Simulation summary

Formula & Symmetry & System & Functional & Remark & Result & measured \\
\hline
AgSbTeSe & No. 160 & in the unit cell of AuSbTeSe & DFT-r2SCAN & doubtful & DOS near E$_{F}$ (about ±0.2 eV) 0.099 states/eV per atom & - \\
YAlN$_{2}$ & No. 5 & - & PET-OMat-S (machine-learned potential) & - & volume per atom 14.1 Å3/atom & - \\
GaAlNSb & No. 156 & - & PET-OMat-S (machine-learned potential) & - & volume per atom 18.5 Å3/atom & - \\
L12 Ni$_{3}$Fe & - & - & TPSS & - & net magnetic moment μ 1.20 μB per atom & saturation moment per atom 1.2 μB (Cu3Au type, 0 K, ordered state) \\
NaAgCoO$_{2}$ & No. 12 & - & DFT-r2SCAN & - & highest spin moment of any atom 2.510 μB & - \\
half-Heusler MnPdSb & No. 216 & without spin polarization & DFT (LDA) & - & E − E$_{FM}$ (FM-initialized reference) 1516 meV per Mn atom & - \\
ordered Ba$_{0.5}$Sr$_{0.5}$Hf$_{0.5}$Zr$_{0.5}$O$_{3}$ & No. 216 & - & SCAN & - & electron band mass 0.50 m0 & - \\
lead monosulfide & No. 194 & initialized in the NiAs-type phase & r2SCAN+rVV10 & - & bulk modulus 59 GPa & PbS (Fm-3m): bulk modulus 52 GPa \\
AuPdSn$_{2}$ & No. 162 & - & DFT-PBE & doubtful & DOS near E$_{F}$ (about ±0.4 eV) 0.358 states/eV per atom & - \\
Sc$_{3}$C$_{2}$I & No. 164 & in the unit cell of Y$_{3}$C$_{2}$I & PW91 & - & calculated minimum direct energy gap 0.886 eV & - \\
Cd3MnAs2I2 & P3m1 & spins ferromagnetic & DFT-r2SCAN & - & net magnetic moment μ 0.62 μB per atom & - \\
ordered In$_{0.5}$Al$_{1.5}$O$_{3}$ & No. 8 & - & DFT-PBEsol & - & volume per atom 10.0 Å3/atom & - \\
ordered Hf$_{0.5}$Zr$_{0.5}$Si$_{2}$ & No. 22 & - & PET-OMat-S (machine-learned potential) & without LO-TO splitting & highest phonon wavenumber at q = 0 (without LO–TO splitting) 353 cm^-1 & - \\
lead(II) zirconate & No. 62 & - & DFT-PBE & - & lattice constant a 5.899 Å; b-axis lattice constant 8.319 Å; c 5.875 Å; crystallographic density D$_{x}$ 7.981 g/cc; nearest-neighbor distance averaged over all atoms 2.211 Å; shortest distance between lead and a neighbouring atom 2.571 Å & PbZrO3 (Pbam): density 8.3 g/cm³ \\
nickel & - & - & DFT-PBEsol & - & bulk modulus 227 GPa & bulk modulus 186 GPa (300 K) \\
zinc-blende GaAs & F-43m & -0.8% uniaxial strain along [110] & GFN1-xTB (tight binding) & without LO-TO splitting & highest phonon wavenumber at q = 0 (without LO–TO splitting) 216 cm^-1 & unstrained GaAs (F-43m): highest zone-centre phonon 269 cm⁻¹ (far-infrared ellipsometry) \\
La$_{6}$CdInC$_{2}$ & No. 123 & (110) plane strained biaxially by +2.4%, remaining dimensions unchanged & DFT-PBEsol & - & nearest-neighbor distance averaged over all atoms 2.827 Å; distance from cadmium to the closest atom in its first coordination shell 3.652 Å; longest Cd–neighbour distance in the first coordination sphere 3.740 Å & - \\
ordered In$_{0.5}$Ga$_{1.5}$O$_{3}$ & No. 146 & under uniaxial strain of -1.2% in the [0001] direction & DFT-PBE & - & volume per atom 10.7 Å3/atom & - \\
CuMnSb & No. 119 & - & DFT-PBE & - & DOS near E$_{F}$ (about ±0.4 eV) 0.397 states/eV per atom; highest spin moment of any atom 3.830 μB & CuMnSb (F-43m): ordered moment 3.4 μB (for Mn, 10 K, time-of-flight neutron powder diffraction refinement) \\
iron distannide & No. 123 & - & RPBE & - & E$_{form}$ 0.16 eV/atom & - \\
AlBSb2 & - & sheet & DFT-r2SCAN & - & mean in-plane stiffness (2D Young's modulus) 60.38 N/m & - \\
MgZn$_{2}$O$_{3}$ & No. 156 & - & CHGNet 0.3.0 (machine-learned potential) & without LO-TO splitting & highest phonon wavenumber at q = 0 (without LO–TO splitting) 551 cm^-1 & - \\
Mn2CoNi & P4/mmm & - & SevenNet-l3i5 (machine-learned potential) & - & E$_{form}$ -0.02 eV/atom & - \\
scandium orthoaluminate & No. 160 & - & DFT-r2SCAN & - & calculated minimum direct energy gap 4.909 eV & - \\